Computed values

Within MVS, tetragonal Mn$_2$SnSe$_4$ [I$\bar{4}$2m] is found to have a theoretical minimum vertical band gap of 1.836 eV. Ag2Cd2InGa [Pm] (+1.2% biaxial strain in the (001) plane) was studied in optB88-vdW, where its density of states N(E) averaged over approximately E$_F$ ± 0.2 eV equals 0.315 states/eV per atom. Within r²SCAN, Hf6Sb2As [P-62m] is found to have a unit-cell edge length a of 7.513 angstrom, a length of lattice vector c of 3.839 angstrom, a mass density of 12.29 g/cm^3 and a mean nearest-neighbour (NN) spacing of 2.810 angstrom. cubic Na$_3$CaYS$_4$ [P$\bar{4}$3m] was studied in GGA-PBEsol, where its low-frequency dielectric constant equals 7.3. RbLi₃In₄H₄ [Pm, monoclinic] was studied in GGA-PBEsol, where its mass density equals 3.411 g/cm^3, its mean nearest-neighbour (NN) spacing equals 2.017 angstrom, its unit-cell edge length a equals 7.303 angstrom, its unit-cell edge length b equals 4.863 angstrom, its length of lattice vector c equals 7.957 angstrom and its β angle of the conventional unit cell equals 101.1 degrees. tetragonal Cs$_2$NiBr$_5$ [P4/mmm] was studied in r2SCAN+rVV10, where its magnetic moment per atom equals 0.00 Bohr magnetons per atom. trigonal Li$_2$CdSTe [P3m1] (+4.5% biaxial strain in the (0001) plane) was studied in DFT-LDA, where its hole eff. mass (directional harmonic avg.) equals 0.328 m_0. Within GGA-PBEsol, cubic aluminum monotelluride [Fm$\bar{3}$m] (on the lattice of InTe) is found to have a density of states N(E) averaged over approximately E$_F$ ± 0.2 eV of 0.527 states/eV per atom and an avg. Fermi velocity v$_F$ of 8.549 10⁵ m/s. monoclinic CoFe [C2/m] (+1.5% biaxial strain in the (001) plane) was studied in PET-OMat-S (machine-learned potential), where its E$_{strained}$ − E$_{unstrained}$ equals 2.222 meV atom⁻¹ and its mean in-plane stress σ$_∥$ (positive = tensile) equals -2.909 GPa. AgNCO [R3m] (on the lattice of NaNCO) was studied in mBJ (remark: doubtful), where its hole eff. mass (directional harmonic avg.) equals 1.587 m_0. Within r2SCANh, Hg3ZnS2Se2 [Cmm2] (-3% uniaxial strain along [100]) is found to have a theoretical minimum vertical band gap of 0.532 eV. Within r²SCAN, TiAlMo12 [P2/m] (at 3 GPa) is found to have a unit-cell edge length a of 6.856 angstrom, a unit-cell edge length b of 4.423 angstrom, a length of lattice vector c of 7.662 angstrom, a mass density of 9.446 g/cm^3, a mean nearest-neighbour (NN) spacing of 2.662 angstrom and a shortest Mo nearest-neighbour distance of 2.640 angstrom. Within GGA-PBEsol, orthorhombic Zn$_2$Hg$_3$S$_2$Te$_3$ [Imm2] (at 6 GPa) is found to have a density of states N(E) averaged over approximately E$_F$ ± 0.2 eV of 0.352 states/eV per atom. Mg2Be2ZnTe5 [R3m] was studied in HSE, where its theoretical band gap equals 0.00 eV. tetragonal mercurous fluoride [I4/mmm] was studied in PET-OMat-S+D3(BJ) (machine-learned potential), where its lowest zone-center optical phonon frequency (negative if imaginary) equals 39.90 1/cm. monoclinic PtNiCu$_3$Al$_5$ [Cm] was studied in LAK (remark: doubtful: it includes the strain energy of another functional's geometry), where its heat of formation equals -0.44 eV atom⁻¹. Within r2SCAN+rVV10, rhombohedral Zn$_6$SnSSe$_6$ [R3m] is found to have a hole eff. mass (directional harmonic avg.) of 1.269 m_0. Within HSE06+BSE, KZn₂F₅ [Immm] is found to have a ground-state direct-exciton binding energy of 1.532 eV, a photon energy of the first optically allowed exciton resonance of 5.724 eV and a 589 nm refractive index with excitonic contributions included of 1.563. Within GGA-PBEsol, monoclinic ZrNb$_4$ [C2/m] is found to have a volume of 18.3 A^3/atom. Within GW (G0W0 from PBE), hexagonal RbPbBi [P6$_3$mc] is found to have a theoretical band gap of 0.31 eV. Within LC-ωPBE, CsTlAu2I4 [I222] (on the lattice of RbTlAu2I4) is found to have a theoretical minimum vertical band gap of 8.501 eV. YAg2Ga2 [I4/mmm] (at 10 GPa) was studied in HSE, where its theoretical band gap equals 0.00 eV. Within BEEF-vdW, r-boron nitride (at 4.5 GPa) (remark: doubtful) is found to have a hole eff. mass (directional harmonic avg.) of 0.948 m_0. hexagonal Zr$_3$Ru$_3$Si$_2$Ge [P$\bar{6}$2m] (P-62m order with 50% unlike pairs) was studied in HSE03, where its theoretical band gap equals 0.00 eV. cubic nickel germanide [P2$_1$3] (-1% uniaxial strain along [111]) was studied in r²SCAN, where its E$_{strained}$ − E$_{unstrained}$ equals 0.616 meV atom⁻¹ and its applied uniaxial stress (σ > 0 for tension) equals -1.454 GPa. rhombohedral Ta$_2$W$_3$Ti$_2$ [R$\bar{3}$m] was studied in AM05, where its density of states N(E) averaged over approximately E$_F$ ± 0.2 eV equals 1.190 states/eV per atom. tetragonal Ti$_5$Ru$_3$ [P4/mmm] was studied in r²SCAN, where its bulk elastic modulus equals 188 GPa. Within r²SCAN, L10 iron platinum [P4/mmm] (at 4 GPa) is found to have a density of states N(E) averaged over approximately E$_F$ ± 0.2 eV of 0.556 states/eV per atom, an avg. Fermi velocity v$_F$ of 5.850 10⁵ m/s, a DOS spin polarization near E$_F$ of -54.03 % and a largest on-site spin moment of 3.324 μ_B. As measured, FePt (P4/mmm) has an ordered moment of 2.8 μB (for Fe, by neutron diffraction, on a bulk sample). Within r2SCAN+SOC, hexagonal Ti$_2$Sn [P6$_3$/mmc] (+2.4% biaxial strain in the (10-10) plane, other dimensions held) is found to have a density of states N(E) averaged over approximately E$_F$ ± 0.2 eV of 0.544 states/eV per atom, an E$_{strained}$ − E$_{unstrained}$ of 17.59 meV atom⁻¹ and a mean in-plane stress σ$_∥$ (positive = tensile) of 6.118 GPa. Within HSE06+D3(BJ), triclinic C$_{10}$H$_8$Cl$_2$F$_2$N$_2$Pt [P$\bar{1}$] (at 0.5 GPa) is found to have a volume of 11.3 A^3/atom. In the lab, C10H8Cl2F2N2Pt (P-1) at ambient pressure shows a volume of 11.95 Å³/atom (150 K, diffraction). hexagonal Sc$_5$Ge$_3$ [P6$_3$/mcm] (-3% biaxial strain in the (0001) plane) was studied in r2SCAN+SOC, where its E$_{strained}$ − E$_{unstrained}$ equals 29.78 meV atom⁻¹ and its mean in-plane stress σ$_∥$ (positive = tensile) equals -8.329 GPa. rhombohedral Hf$_2$PtNiSi$_2$ [R3m] was studied in GGA-PBEsol, where its theoretical band gap equals 0.85 eV.